First-principles data

| compound | space group | system | functional | result | measured |
|---|---|---|---|---|---|
| CuAuRb2Se2 | C2/m, No. 12 | -1% uniaxial strain along [001] | HISS | computed minimum vertical band gap 2.641 eV | - |
| ZnCd3RbPAs2 | Pmm2, No. 25 | - | LAK | computed minimum vertical band gap 0.718 eV | - |
| ordered InAl0.5Ga0.5BAs3 | P1, No. 1 | on the lattice of In2AlGaB2P6 | M06-SX | computed minimum vertical band gap 1.155 eV | - |
| RbB2NbO6 | R-3, No. 148 | on the lattice of KB2NbO6 | DD-r2SCANH | computed minimum vertical band gap 5.602 eV | - |
| Lu2BiSbO6 | R3 | -1% biaxial strain in the (0001) plane | HSE | computed minimum vertical band gap 4.089 eV | - |
| K2SrO2 | P-3m1 | - | HSE | computed minimum vertical band gap 1.435 eV | - |
| SnPbSc2O6 | R3, No. 146 | +3% biaxial strain in the (0001) plane, other dimensions held | r²SCAN | computed minimum vertical band gap 2.700 eV | - |
| Pb3O4 | Pbam, No. 55 | - | r2SCAN-L | computed minimum vertical band gap 1.647 eV | - |
| sulvanite-type NbCu3Te4 | - | - | HSE | computed minimum vertical band gap 2.037 eV | - |
| ordered Sc0.5In0.25Al0.25N | Pm, No. 6 | +2% uniaxial strain along [010] | mBJ | computed minimum vertical band gap 3.153 eV | - |
| AgNaC2 | P4/mmm, No. 123 | - | HSE | computed minimum vertical band gap 2.841 eV | - |
| CaPbS2 | R-3m, No. 166 | - | GGA-PBEsol | computed minimum vertical band gap 1.617 eV | - |
| MgGeO3 | R32, No. 155 | - | B3PW91 | computed minimum vertical band gap 5.289 eV | MgGeO3 (Pbca): optical gap = 5.68 eV (polycrystal, 295 K, diffuse reflectance) |
| ordered BeCdZn0.5Hg0.5S3 | Cm, No. 8 | +0.75% shear strain between [100] and [010] | HSE | computed minimum vertical band gap 2.354 eV | - |
| TlAgSSe | I212121, No. 24 | - | HISS+SOC | computed minimum vertical band gap 0.520 eV | - |
| rhombohedral In2ZnS4 | - | +0.5% biaxial strain in the (0001) plane | HSE06+D3 | computed minimum vertical band gap 1.249 eV | unstrained In2ZnS4 (R3m): band gap = 2.99 eV (single crystal, 91 K, optical absorption) |
| NbAlPb2O6 | Fm-3m, No. 225 | - | r2SCAN+rVV10 | computed minimum vertical band gap 3.160 eV | - |
| SrO2 | Pa-3 | - | r2SCAN+D3(BJ) | computed minimum vertical band gap 3.683 eV | - |
| CuLuO2 | P63/mmc, No. 194 | -1% biaxial strain in the (10-10) plane | HSE | computed minimum vertical band gap 4.088 eV | - |
| chalcopyrite AlAgS2 | - | +2.4% biaxial strain in the (001) plane | HSE | computed minimum vertical band gap 3.167 eV; E(ε) − E(0) 4.254 meV per atom; mean in-plane normal stress in the tension-positive convention 1.459 GPa | unstrained AlAgS2 (I-42d): band gap = 3.13 eV (single crystal, room-temperature gap) |
| In3Ga4P6As | R3m | - | r²SCAN | computed minimum vertical band gap 1.098 eV | - |
| Mg3SrO4 | Cmmm, No. 65 | on the lattice of CaMg3O4 | DD-r2SCANH | computed minimum vertical band gap 6.939 eV | - |
| KB2TaO6 | R-3, No. 148 | - | DD-r2SCANH | computed minimum vertical band gap 6.888 eV | - |
| theta-Al2O3 | C2/m, No. 12 | +1.6% uniaxial strain along [100] | GGA-PBEsol | computed minimum vertical band gap 4.750 eV | unstrained Al2O3 (R-3c): band gap = 9.57 eV (at an unstated temperature, by vacuum ultraviolet spectroscopy) |
| ordered Sc0.75In0.125Al0.125N | R3m, No. 160 | - | HSE | computed minimum vertical band gap 2.274 eV | - |
| CuC2NH2Br | P-1, No. 2 | +2.4% biaxial strain in the (010) plane | HSE06+D3(BJ) | computed minimum vertical band gap 2.467 eV | - |
| ordered LiTlS0.5Te1.5 | C2, No. 5 | - | r2SCAN+D3(BJ)-ATM | computed minimum vertical band gap 0.954 eV | - |
| Ga2InP3 | Cmc21, No. 36 | -1.2% biaxial strain in the (100) plane | mBJ | computed minimum vertical band gap 2.051 eV | - |
| sinoite (Si2N2O) | - | - | DD-r2SCANH | computed minimum vertical band gap 8.012 eV | - |
| Bi3Al2Ga | Imm2, No. 44 | on the lattice of GaAl2Sb3 | HSE | computed minimum vertical band gap 0.379 eV | - |
| TlSe-type In0.5Ga0.5Se | - | - | HSE | computed minimum vertical band gap 0.345 eV | - |
| ordered SnSe0.5Te0.5 | Pmmn, No. 59 | - | PBEsol+U+SOC | computed minimum vertical band gap 0.170 eV | - |